First-principles data

| formula | space group | case | theory | result | experiment |
|---|---|---|---|---|---|
| GaInSTe | No. 160 | - | HSE12 | calculated smallest direct gap 1.605 eV | - |
| H8N2ClF | F-43m | - | hybrid DFT (HSE06) | calculated smallest direct gap 7.087 eV; hole eff. mass (directional harmonic avg.) 1.866 mₑ | - |
| monoclinic aluminum niobate | No. 12 | +0.8% [010] uniaxial strain | DFT-PBEsol | calculated smallest direct gap 3.798 eV | - |
| CsZn2I5 | C2 | - | DFT (r2SCAN) | calculated smallest direct gap 3.699 eV | - |
| Se | C2221 | - | HSE06+D3(BJ) | calculated smallest direct gap 2.064 eV | Se (P3221): smallest direct gap = 1.95 eV (at an unstated temperature) |
| Hg3GeO4 | P1 | -1.5% biaxial strain in the (100) plane | TASK | calculated smallest direct gap 3.043 eV | - |
| O (oxygen) | No. 12 | pressure: 4.5 GPa | HSE06+D3(BJ) | calculated smallest direct gap 1.865 eV | - |
| C6H3Cl3 | C2/c | at 1 GPa | HSE06+D3 | calculated smallest direct gap 4.605 eV; hole eff. mass (directional harmonic avg.) 1.729 mₑ | - |
| C₅H₄Cl₂OS₂ | No. 15 | - | DD-r²SCANH+SOC | calculated smallest direct gap 5.445 eV | - |
| Na₃PO₄ (trisodium phosphate) | No. 62 | - | HSE06+D3(BJ) | calculated smallest direct gap 5.684 eV | - |
| TiHfCa₂O₆ | No. 87 | pressure: 3 GPa | DFT (r2SCAN) | calculated smallest direct gap 3.479 eV | - |
| Ba₄SiI₄ | No. 12 | - | hybrid DFT (HSE06) | calculated smallest direct gap 0.825 eV | - |
| Cs₃SO₄H | No. 215 | +1% [111] uniaxial strain | DFT (LDA) | calculated smallest direct gap 2.745 eV | - |
| CSi₅ | No. 155 | - | PBEsol0 | calculated smallest direct gap 2.278 eV | - |
| Ge₂H₁₂B₂N₂ | No. 14 | pressure: 3 GPa | evGW0@PBEsol | calculated smallest direct gap 5.670 eV | - |
| Ca4Bi4O8IBr3 | Cm | - | MS-PBEl | calculated smallest direct gap 3.652 eV | - |
| Ba2BiTaO6 | Amm2 | - | HSE06@PBE | calculated smallest direct gap 1.731 eV | Ba2BiTaO6 (R-3): band gap = 3.2 eV (film, 40 nm, optical absorption) |
| RbNa₂AsF₆ | No. 225 | - | hybrid DFT (HSE06) | calculated smallest direct gap 4.244 eV; median photon energy hν for optical transitions 11.05 eV | - |
| C10H16N2O8Pd | P1 | at 1 GPa | r²SCANh | calculated smallest direct gap 3.843 eV | - |
| Sn₄Ge₁₀SiC | No. 1 | - | hybrid DFT (HSE06) | calculated smallest direct gap 0.205 eV | - |
| Ga₃In₅Te₄Se₄ | No. 156 | -1.5% biaxial strain in (0001), no Poisson relaxation | TASK | calculated smallest direct gap 1.048 eV | - |
| Rb2MnF6 | P63mc | spins alternating (0001) planes | GW (G₀W₀@HSE06) | calculated smallest direct gap 8.304 eV | - |
| CdGeO₃ (cadmium metagermanate) | No. 167 | pressure: 20 GPa | HSE06+D3(BJ) | calculated smallest direct gap 3.809 eV | - |
| HfAg₂SeO₆ | No. 225 | - | hybrid DFT (HSE06) | calculated smallest direct gap 3.287 eV | - |